DFT results

[r2SCAN] Mg2Ga2Al3(100) slab (C2/m), 9.5 Å slab: work function = 4.08 eV
[HSE06] K4SnO4 (potassium orthostannate) (P-1): calculated widest gap near the Fermi level = 3.991 eV, calculated gap between filled and empty levels = 3.991 eV
[r2SCAN] Si2CSn (Ama2): volume = 17.2 Å³/atom
[SevenNet-0 (machine-learned potential)] SrZnBiF (P4/nmm): volume = 24.0 Å³/atom
[r2SCAN] In3Al3P5Sb (Cm), neutral Sb-on-In antisite (site 1 of 3), 36-atom cell: mean outward shift of the defect site's first shell of neighbours = 0.131 Å, largest shift of a host atom = 0.319 Å
[MS2] SrScAgTe3(100) slab (P2_1/m), 16.2 Å slab: ionization energy = 5.24 eV
[r2SCAN+rVV10] Sn4AsSeS2 (P2/m), neutral S-on-As antisite, supercell size: 32 atoms: density of states within about 0.4 eV of the Fermi level = 0.282 states/eV per atom
[r2SCAN] MgZrIrIn(110) slab (F-43m), 4.6 Å slab: mean distance to the nearest neighbour = 2.758 Å, distance between the film's outermost nuclei = 4.412 Å, shortest distance between two atoms = 2.643 Å
[HSE06] MgLa2Sn9 (P4/mmm), neutral missing Sn atom (site 3 of 4), 24-atom supercell, elemental reference states (remark: doubtful: it includes the strain energy of another functional's geometry): formation energy = 1.06 eV
[HSE06] Rb2NaHgF6 (Fm-3m), substitutional Cd impurity at the Hg site, 1 out of 4 (remark: doubtful: the cells may differ in a second way, such as a distortion that only some of them made, so their differences needn't come from the stated change): density of states within about 0.4 eV of the Fermi level = 0.375 states/eV per atom
[r2SCAN] pseudolyonsite (copper(II) orthovanadate), substitutional Si impurity at the vanadium site, 1 out of 4 (remark: not the ground state): lattice constant a = 6.145 Å, lattice constant b = 7.839 Å, lattice constant c = 6.429 Å, mean distance from the doped site to its 4 nearest neighbours = 1.646 Å, change in volume per atom = -2.356 %
[PET-OMat-S (machine-learned potential)] ZrTi4VN6 (P1), neutral missing N atom (next to 5 Ti and 1 V), 36-atom supercell, elemental reference states: formation energy = 2.52 eV
[HSE06] Ti5InBi2 (I4/mcm), (101) surface, 12.0 Å film: work function = 3.96 eV
[LDA] Nb3AsP2 (Fdd2) (remark: doubtful: it includes the strain energy of another functional's geometry): formation energy = -0.98 eV/atom
[PET-OMat-S (machine-learned potential)] MgBe2Hg9S6Te6 (Cm): transverse speed of sound in a polycrystal = 1.518 km/s, elastic Debye temperature = 165.0 K
[r2SCAN] MgZn3Sn2SO7 (Cm), middle pair: interaction energy of the pair (negative for attraction) = -0.865 eV
[HSE06] SrGa6 (P4/mmm): density of states within about 0.4 eV of the Fermi level = 0.255 states/eV per atom
[vdW-DF] LaAuAs (P63/mmc), (11-20) surface, 4.4 Å film: density of states within about 0.2 eV of the Fermi level = 0.649 states/eV per atom
[PBEsol] Mo2Co3Si4 (Imm2): formation energy = -0.42 eV/atom
[r2SCAN+D3(BJ)] Pt4Se7Te (P3m1), substitutional Cl impurity at the Se site (site 1 of 7), 1 out of 21: density of states within about 0.4 eV of the Fermi level = 0.290 states/eV per atom
[r2SCAN+rVV10] Mo2Se3Te (Imm2), substitutional Bi impurity at the Mo site (site 2 of 3), 12.5% Bi substitution (remark: doubtful): net spin moment of the cell = 1 μB, largest spin moment on one atom = 0.371 μB
[vdW-DF-cx] Ti3VTe8 (R-3m): density of states within about 0.4 eV of the Fermi level = 0.599 states/eV per atom, spin polarisation near the Fermi level = 25.88 %, largest spin moment on one atom = 1.519 μB
[HSE06] V8Mo (I4/mmm): calculated band gap = 0.00 eV
[rVV10] MnAsSe4 (C2/m): density of states within about 0.2 eV of the Fermi level = 0.367 states/eV per atom, spin polarisation near the Fermi level = 18.20 %, largest spin moment on one atom = 2.778 μB
[r2SCAN] Co3Zn2Ge2 (R-3m), substitutional Pd impurity at the Co site (11-fold site), 1 out of 12: density of states within about 0.4 eV of the Fermi level = 0.596 states/eV per atom
[LDA (VWN)] TiSe2 (R-3m), sheet, 1 layer: calculated band gap = 0.00 eV; vs lab value: TiSe2 (single layer, (1x1) normal phase, P-3m1): band gap = 0.1 eV (monolayer, film, 300 K, ARPES)
[PBEsol+SOC] Ta3Si5C8 (P3m1): density of states within about 0.4 eV of the Fermi level = 0.312 states/eV per atom
[SOGGA] SrPd2Ga (P6_3/mmc): density of states within about 0.4 eV of the Fermi level = 0.463 states/eV per atom
[PBEsol] Ba2Ir3AgSn4 (C222): density of states within about 0.4 eV of the Fermi level = 0.683 states/eV per atom
[MACE-MPA-0 (machine-learned potential)] Ru2Co3Ni2 (Cm) (remark: without LO-TO splitting): highest zone-center phonon frequency = 214 cm-1
[HSE12] Cd3HgS4 (Amm2): calculated band gap = 1.91 eV
[HSE06] zinc-blende BeSe (F-43m), I substituting for Se, 6.25% I (remark: doubtful): net spin moment of the cell = 0.250 μB, largest spin moment on one atom = 0.009 μB